Computed values

crystal  symmetry  case  method  remark  result  experimental value
Fe3CoPt2  P4/mmm  -  DFT-r2SCAN  -  bulk modulus K 210 GPa  -
CaNi3Al2  P6/mmm  at 4 GPa  DFT (LDA)  doubtful  DOS within ~0.2 eV of E<sub>F</sub> 0.376 states/eV per atom  -
CoAuBi<sub>3</sub>  P2<sub>1</sub>/m, no. 11  -1% biaxial strain in the (001) plane  DFT-r2SCAN  without LO-TO splitting  top zone-centre optical mode 239 1/cm  -
NbSi2  Cmcm  -  MS0  -  average volume per atom 15 Å3/atom  NbSi2 (P6222): volume = 14.60 Å³/atom (diffraction)
TiRh<sub>4</sub>Al<sub>3</sub>  P4/mmm, no. 123  -  PET-OMat-S (machine-learned potential)  -  G<sub>VRH</sub> 72.51 GPa; Young's modulus (Voigt–Reuss–Hill average) 192.8 GPa; stiffness matrix element C11 294.1 GPa; stiffness matrix element C12 106.5 GPa; stiffness matrix element C13 170.4 GPa; stiffness matrix element C33 216.3 GPa  -
SrCaYAgSe<sub>4</sub>  P2/m, no. 10  -0.8% biaxial strain in the (001) plane  DFT-r2SCAN  -  energy difference ΔE with respect to the unstrained lattice 1.005 meV per atom; half-trace of the in-plane stress tensor (compression negative) -0.771 GPa  -
CdSiN2  I-42d  -  HISS  -  computed energy band gap 3.9 eV  -
Ba<sub>4</sub>SrAu<sub>2</sub>S<sub>7</sub>O  Cm, no. 8  -  PET-MAD-S 1.6 (machine-learned potential)  -  frequency of the lowest Γ-point optical mode (negative values denote imaginary frequencies) 37.11 1/cm  -